{"formula": "Nb₄₈Si₁₅Sb", "sg": "P1", "xc": "r²SCAN", "atomic volume [A^3/atom]": 17.2}
{"formula": "Ca2Pd5P2", "sg": "P4/mmm", "xc": "r²SCAN", "atomic volume [A^3/atom]": 16.7}
{"formula": "AgC₃ON₃", "sg": "Pbca", "observed": "volume 14.85 Å³/atom (296 K, diffraction)", "xc": "r²SCAN", "atomic volume [A^3/atom]": 14.7}
{"formula": "AgAsO₃", "sg": "C2/c", "observed": "AgAsO3 (Pca21): volume 13.57 Å³/atom (diffraction)", "xc": "r²SCAN", "atomic volume [A^3/atom]": 14.3}